DFT results

Ba2GdInSe5 (Cmc21, No. 36) by vdW-DF2 -> calculated bandgap energy 0.82 eV; vs experimental value: band gap 2.24 eV (diffuse reflectance)
chalcopyrite AgGaSe2 (I-42d), on the r2SCAN structure by an optimally tuned hybrid with spin-orbit coupling -> calculated bandgap energy 1.67 eV; vs experimental value: band gap 1.76 eV (powder, room-temperature reflectance)
LaOBr (P4/nmm), on the r2SCAN structure by PBEsol-1/2 -> calculated bandgap energy 5.69 eV; vs experimental value: band gap 5.35 eV (powder, diffuse reflectance)
Mg2Si (Fm-3m), on the r2SCAN structure by HSE06 hybrid DFT -> calculated bandgap energy 0.56 eV; vs experimental value: band gap 0.77 eV (extrapolated to 0 K)
antifluorite Mg2Sn (Fm-3m, No. 225), structure from r2SCAN relaxation by G₀W₀@r²SCAN -> calculated bandgap energy 0.45 eV; vs experimental value: band gap 0.33 eV (C1)
Rb2CO3 (P21/c) by revPBE+D3 -> calculated bandgap energy 3.79 eV
Rb4Ge(P2Se6)2 (Pca21, No. 29), geometry: r2SCAN-rVV10 by HSE06 hybrid DFT -> calculated bandgap energy 2.26 eV; vs experimental value: Rb4Ge(P2Se6)2 (orthorhombic): band gap 2.0 eV
wurtzite BeO (P63mc) by HSEsol -> calculated bandgap energy 9.68 eV; vs experimental value: band gap 10.4 eV
fluorite EuF2 by HSE06+D3 -> calculated bandgap energy 2.59 eV
RbCuZrSe3 (Cmcm) by r²SCANh -> calculated bandgap energy 1.05 eV; vs experimental value: band gap 0.95 eV (diffuse reflectance)
matlockite-type BaClF (P4/nmm, No. 129) by PBE0 -> calculated bandgap energy 7.59 eV
Sr3Cu2Sc2O5S2 (I4/mmm, No. 139), structure from r2SCAN relaxation by B3LYP -> calculated bandgap energy 3.50 eV; vs experimental value: band gap 3.14 eV (undoped)